- NaCuVF6 (space group P42nm): r²SCAN formation energy -2.74 eV/atom
- SbTeI (space group C2/m): G0W0 with spin-orbit coupling calculated E_gap 1.28 eV [experimental value: SbTeI (phase not stated): optical gap = 1.25 eV (along c, light polarised E parallel to c)]
- K₃Ta₃O₆(BO₃)₂ (space group P6̄2m): HSE calculated E_gap 4.23 eV [experimental value: band gap = 4.0 eV (powder, polymerisable complex gel synthesis)]
- magnesium beryllium hydride (MgBe₂H₆) (space group C222): HSE calculated E_gap 4.72 eV
- Ba₃SiTeS₄ (space group Pnma): HSEsol net magnetic moment μ 0.00 μB per atom
- YGaF6 (space group P-31c): GGA-PBE average volume per atom 14.6 Å³ per atom
- Sn₂P₂Se₆ (space group R3̄): optB86b-vdW average volume per atom 27.2 Å³ per atom [experimental value: Sn2P2Se6 (P21/c): volume = 25.25 Å³/atom (diffraction)]
- LiGaSi₂N₄ (space group P2₁): HSE calculated E_g^dir 5.48 eV, ρ 3.96 g/cc, E_hull (compound itself excluded from the hull) 22 meV per atom
- BaSi₃P₂Se₄ (space group C2/c): HSE calculated E_gap 2.54 eV
- SiTe₂ (space group P4₂/nmc): r²SCAN+rVV10 average volume per atom 31.5 Å³ per atom
- lithium titanium sulfide (Li₂TiS₃) (space group Immm): r²SCAN net magnetic moment μ 0.00 μB per atom
- lanthanum scandium fluoride (LaScF₆) (space group Fm3̄m): r²SCAN+U formation energy -4.30 eV/atom